{"compound": "TiWCo4", "space_group": "F-43m, #216", "method": "revTPSS", "density of states within about 0.2 eV of the Fermi level [states/eV per atom]": 1.524, "spin polarisation near the Fermi level [%]": -20.79, "largest spin moment on one atom [μB]": 0.505}
{"compound": "CdHgTe2", "space_group": "P-6m2", "system": "started as P-6m2", "method": "GGA-PBE", "remark": "doubtful", "density of states within about 0.2 eV of the Fermi level [states/eV per atom]": 0.223}
{"compound": "HfTiPtSe6", "space_group": "P3m1, #156", "system": "+4.5% biaxial strain in the (0001) plane, other dimensions held", "method": "PBE+D3(BJ)", "remark": "doubtful", "density of states within about 0.2 eV of the Fermi level [states/eV per atom]": 0.257}
{"compound": "Sr4In2PN", "space_group": "Amm2", "method": "DFT-LDA", "remark": "doubtful: the average over energy may be far from the value at the Fermi level itself, and can even change the other way", "density of states within about 0.2 eV of the Fermi level [states/eV per atom]": 0.486}
{"compound": "NbMoSeTe3", "space_group": "P3m1, #156", "method": "DFT-LDA", "density of states within about 0.2 eV of the Fermi level [states/eV per atom]": 0.663}
{"compound": "GeSi4C4Sn", "space_group": "P3m1, #156", "method": "r²SCAN", "density of states within about 0.2 eV of the Fermi level [states/eV per atom]": 0.121}
{"compound": "HfWN2", "space_group": "P-6m2", "system": "+2% biaxial strain in the (10-10) plane, other dimensions held", "method": "GGA-PBE", "density of states within about 0.2 eV of the Fermi level [states/eV per atom]": 0.144}
{"compound": "Cu2CdSiO4", "space_group": "P-3m1", "method": "GGA-PBE", "density of states within about 0.2 eV of the Fermi level [states/eV per atom]": 0.456}
{"compound": "GeSiCSn", "space_group": "Pmm2", "method": "WC", "density of states within about 0.2 eV of the Fermi level [states/eV per atom]": 0.271, "mean Fermi velocity [10⁵ m/s]": 8.281}
{"compound": "MnNBr", "space_group": "Cmmm, #65", "system": "at 6 GPa", "method": "GGA-PBEsol", "density of states within about 0.2 eV of the Fermi level [states/eV per atom]": 0.510, "spin polarisation near the Fermi level [%]": 48.60, "largest spin moment on one atom [μB]": 3.101}
{"compound": "PtTe", "space_group": "R-3m, #166", "method": "r2SCAN+rVV10", "density of states within about 0.2 eV of the Fermi level [states/eV per atom]": 0.456, "mean Fermi velocity [10⁵ m/s]": 8.646}
{"compound": "MoAg", "space_group": "Cmmm, #65", "system": "+1.2% biaxial strain in the (010) plane", "method": "GGA-PBE", "density of states within about 0.2 eV of the Fermi level [states/eV per atom]": 0.683, "mean Fermi velocity [10⁵ m/s]": 5.593}
{"compound": "ZrAgSi2", "space_group": "P4/nmm, #129", "method": "GGA-PBE", "density of states within about 0.2 eV of the Fermi level [states/eV per atom]": 0.407}
{"compound": "TiHfNb3Ru5", "space_group": "Pm, #6", "method": "GGA-PBEsol", "density of states within about 0.2 eV of the Fermi level [states/eV per atom]": 0.687}
{"compound": "TiMoTe4", "system": "2D slab", "method": "GGA-PBE", "density of states within about 0.2 eV of the Fermi level [states/eV per atom]": 0.681}
{"compound": "Hf2AuCuSi4", "space_group": "P-4m2, #115", "method": "GGA-PBEsol", "density of states within about 0.2 eV of the Fermi level [states/eV per atom]": 0.386}
{"compound": "BaCaNb2O6", "space_group": "P4/mmm", "system": "+2.25% uniaxial strain along [100], other dimensions held", "method": "optB88-vdW", "density of states within about 0.2 eV of the Fermi level [states/eV per atom]": 0.255}
{"compound": "NbCrSe2", "space_group": "P-6m2, #187", "system": "-1% biaxial strain in the (10-10) plane", "method": "RPBE", "remark": "not the ground state", "density of states within about 0.2 eV of the Fermi level [states/eV per atom]": 0.364, "mean Fermi velocity [10⁵ m/s]": 3.651, "spin polarisation near the Fermi level [%]": 35.75, "largest spin moment on one atom [μB]": 3.662}
{"compound": "SnSi7", "space_group": "P3m1, #156", "system": "+3.6% uniaxial strain along [0001]", "method": "GGA-PBEsol", "density of states within about 0.2 eV of the Fermi level [states/eV per atom]": 0.145, "energy relative to the unstrained cell [meV/atom]": 14.13, "uniaxial stress, positive in tension [GPa]": 5.667}
{"compound": "SnSTe", "system": "2D slab, on the lattice of MoSTe", "method": "GGA-PBEsol", "density of states within about 0.2 eV of the Fermi level [states/eV per atom]": 0.875}
{"compound": "TiW2", "space_group": "Fmmm", "method": "rev-vdW-DF2", "density of states within about 0.2 eV of the Fermi level [states/eV per atom]": 1.000, "mean Fermi velocity [10⁵ m/s]": 4.535}
{"compound": "NbWSe4", "space_group": "Cm, #8", "method": "DFT-LDA", "density of states within about 0.2 eV of the Fermi level [states/eV per atom]": 0.519}
{"compound": "InGaPSb", "space_group": "R3m", "system": "+4.5% shear strain between [0001] and [1-100]", "method": "GGA-PBE", "density of states within about 0.2 eV of the Fermi level [states/eV per atom]": 0.161, "mean Fermi velocity [10⁵ m/s]": 3.608, "energy relative to the unstrained cell [meV/atom]": 3.931, "shear stress [GPa]": 0.976}
{"compound": "NbPbS2", "space_group": "P63/mmc, #194", "method": "GGA-PBEsol", "remark": "doubtful", "density of states within about 0.2 eV of the Fermi level [states/eV per atom]": 0.350}
{"compound": "WMo", "space_group": "Pmmm, #47", "system": "-4.5% biaxial strain in the (100) plane", "method": "GGA-PBEsol", "density of states within about 0.2 eV of the Fermi level [states/eV per atom]": 0.599, "energy relative to the unstrained cell [meV/atom]": 121.8, "mean in-plane stress, positive in tension [GPa]": -27.59}
{"compound": "TaVS5", "space_group": "Pm, #6", "system": "at 0.5 GPa", "method": "GGA-PBE", "density of states within about 0.2 eV of the Fermi level [states/eV per atom]": 0.598, "spin polarisation near the Fermi level [%]": 31.56}
{"compound": "Re3S4Se2", "system": "sheet", "method": "GGA-PBEsol", "density of states within about 0.2 eV of the Fermi level [states/eV per atom]": 0.424}
{"compound": "Nb4AsP3", "space_group": "C2, #5", "system": "-3% uniaxial strain along [010]", "method": "GGA-PBE", "remark": "doubtful", "density of states within about 0.2 eV of the Fermi level [states/eV per atom]": 0.120}
{"compound": "Pt4SiGe3", "space_group": "Pm", "method": "DFT-LDA", "density of states within about 0.2 eV of the Fermi level [states/eV per atom]": 0.242}
{"compound": "NiAg2Cu4", "space_group": "I4mm, #107", "system": "-3% biaxial strain in the (001) plane", "method": "revTPSS", "density of states within about 0.2 eV of the Fermi level [states/eV per atom]": 0.384}
{"compound": "B2 LiHg", "system": "+1.5% uniaxial strain along [110], other dimensions held", "method": "GGA-PBEsol", "density of states within about 0.2 eV of the Fermi level [states/eV per atom]": 0.299, "mean Fermi velocity [10⁵ m/s]": 12.02, "energy relative to the unstrained cell [meV/atom]": 0.810, "uniaxial stress, positive in tension [GPa]": 1.137}
{"compound": "wüstite (FeO)", "system": "+0.8% biaxial strain in the (111) plane", "method": "DFT-LDA", "density of states within about 0.2 eV of the Fermi level [states/eV per atom]": 0.580, "mean Fermi velocity [10⁵ m/s]": 3.308, "spin polarisation near the Fermi level [%]": -98.11, "largest spin moment on one atom [μB]": 3.678, "energy relative to the unstrained cell [meV/atom]": 0.703, "mean in-plane stress, positive in tension [GPa]": 1.470, "measured": "FeO (Fm-3m): ordered moment = 4.03 μB (for Fe, for the composition Fe₀.₉₉O, at 8 K, by neutron diffraction, on a powder)"}